Computed values

Compound & Space group & Method & Remark & Volume [Å³ per atom] & lab value \\
\hline
black orthorhombic cesium lead iodide & - & DFT-PBE & - & 48.0 & volume 47.46 Å³/atom (295 K, diffraction) \\
SrLaGaO$_4$ (strontium lanthanum gallate) & I4mm, #107 & MACE-MPA-0 (machine-learned potential) & - & 13.6 & - \\
zirconium hafnium carbide (ZrHf$_2$C$_3$) & C2/m, #12 & DFT-PBE & - & 12.7 & - \\
PbSnS2 & R-3m & PET-MAD-S 1.6 (machine-learned potential) & - & 25.8 & - \\
magnesium zinc oxide (MgZn$_4$O$_5$) & Cm, #8 & DFT-PBEsol & - & 11.8 & - \\
SiC$_3$ & Cc, #9 & DFT (r2SCAN) & - & 7.4 & - \\
Al$_3$N$_2$P & Imm2, #44 & DFT-PBE & - & 13.3 & - \\
Nb-W-Mo compound Nb$_2$WMo$_2$ & Fmm2, #42 & DFT (r2SCAN) & - & 16.6 & - \\
Zr2N & P42/mnm & DFT (r2SCAN) & - & 16.1 & - \\
γ-InSe & R3m & PBE+D3(BJ) & - & 29.3 & - \\
sodium manganese phosphide (NaMnP) & P4/nmm, #129 & DFT-PBE & - & 16.6 & - \\
sodium silver gallium bromide (NaAgGa$_2$Br$_8$) & Amm2, #38 & PBE+D3(BJ) & doubtful & 33.3 & - \\